Calculated properties

1. GeTe [R-3m], sheet, 3-layer: rVV10 (remark: doubtful: the gap is so narrow that the bands may be crossed or inverted) theoretical Eg (direct) 0.122 eV
2. ordered Cd0.2Zn0.8S0.4Se0.6 [R3m], (11-20) facet, t_film = 4.0 Å: LDA theoretical Eg (direct) 2.399 eV
3. BaNa2Se4Si [I-42m], (100) facet, t_film = 3.7 Å: PBEsol theoretical Eg (direct) 1.929 eV
4. GaInO4Zn [R3m], (11-20) facet, t_film = 5.0 Å: r2SCAN (remark: doubtful: the cells may differ in a second way, such as a distortion that only some of them made, so their differences needn't come from the stated change) theoretical Eg (direct) 1.566 eV; vs observed: bulk GaInO4Zn (R-3m): band gap = 3.27 eV (powder, optical gap)
5. NaH3ZnO3 [P42bc]: PBEsol+D3(BJ) theoretical Eg (direct) 3.207 eV
6. OSZn2 [I-42d], (110) facet, t_film = 8.7 Å: HSE12 theoretical Eg (direct) 3.276 eV
7. ordered BiOBr0.5I0.5 [P4mm], sheet, 2-layer: LDA theoretical Eg (direct) 1.823 eV
8. Sn2Te5 [C2/m], (100) surface, 5.8 Å film: TM theoretical Eg (direct) 1.081 eV
9. Cs3O2S2V [Imm2], (100) facet, t_film = 13.0 Å: HISS theoretical Eg (direct) 3.689 eV
10. H3HgP [P21/m]: HSE06 theoretical Eg (direct) 2.743 eV, median of the energy distribution of optical transitions 5.080 eV
11. rhombohedral BaBiO3 [R-3], (11-20) surface, 6.2 Å film: HSE06 theoretical Eg (direct) 2.309 eV
12. As2In5N2P [R3m], (11-20) facet, t_film = 7.9 Å: r2SCAN theoretical Eg (direct) 0.756 eV
13. TeZn [Pmmn], (010) facet, t_film = 6.6 Å: PBEsol theoretical Eg (direct) 1.771 eV; vs observed: bulk TeZn (F-43m): band gap = 2.26 eV
14. S3SnZr [Pnma], (010) facet, t_film = 5.5 Å: HISS theoretical Eg (direct) 2.806 eV; vs observed: bulk S3SnZr (Pnma): band gap = 1.16 eV (powder, optical measurement)
15. BiBr6HgRb [P312], (11-20) facet, t_film = 11.0 Å: HSE06 theoretical Eg (direct) 3.939 eV
16. F6GeLi2 [P42/mnm], (101) facet, t_film = 8.1 Å: r2SCAN theoretical Eg (direct) 7.435 eV
17. P2PdRb2 [Cmcm], (100) facet, t_film = 13.0 Å: HSEsol theoretical Eg (direct) 1.111 eV
18. CsClF6 [R-3m], (11-20) surface, 8.6 Å film: SG4 theoretical Eg (direct) 2.791 eV
19. Br2Cl2MgRb2 [I4/mmm]: PBEsol+D3(BJ) theoretical Eg (direct) 4.146 eV
20. O4PtSn [I41md]: HSE06 theoretical Eg (direct) 2.710 eV
21. ordered InP0.2As0.4Sb0.4 [Imm2], (100) facet, t_film = 4.4 Å: HSE06 theoretical Eg (direct) 2.092 eV
22. Al2Ga3N2P3 [Cm]: HSE06 theoretical Eg (direct) 1.295 eV
23. As3Ga4InN2 [R3m], (11-20) facet, t_film = 3.7 Å: HSE06 theoretical Eg (direct) 2.623 eV
24. ordered GeSe0.5Te0.5 [Pmc21], sheet, 3-layer: GW (G0W0@r2SCAN) (remark: doubtful: the cells may differ in a second way, such as a distortion that only some of them made, so their differences needn't come from the stated change) theoretical Eg (direct) 0.630 eV
25. PbSe [P63/mmc], (10-10) surface, 14.6 Å film: HSE06 theoretical Eg (direct) 0.667 eV; vs observed: bulk PbSe (rocksalt, Fm-3m): smallest direct gap = 0.29 eV (300 K)
26. AuKSe [Cmcm], (010) facet, t_film = 12.2 Å: HSEsol theoretical Eg (direct) 2.780 eV
27. famatinite-type In0.25Ga0.75N, (100) facet, t_film = 11.6 Å: LDA theoretical Eg (direct) 0.763 eV; vs observed: In0.25Ga0.75N (alloy, wurtzite, P63mc): band gap = 2.71 eV (film, spectroscopic ellipsometry)
28. Ca2SCl2 [R-3m], sheet, 2 layers: PBEsol theoretical Eg (direct) 4.135 eV
29. orthorhombic As2Si, sheet, 3-layer: HSE06+D3 theoretical Eg (direct) 1.829 eV
30. Al2Mg2Se3Te2 [P-3m1], sheet, 1-layer-thick film: HSE06+D3 theoretical Eg (direct) 3.211 eV, hole effective mass (harmonic mean over directions) 0.516 m_e
31. S2Zr [P21/m], (100) facet, t_film = 4.8 Å: HSE06 theoretical Eg (direct) 1.853 eV
32. Ca3N2 [P-3m1]: LDA theoretical Eg (direct) 2.057 eV; vs observed: Ca3N2 (α, anti-bixbyite, Ia-3): band gap = 1.55 eV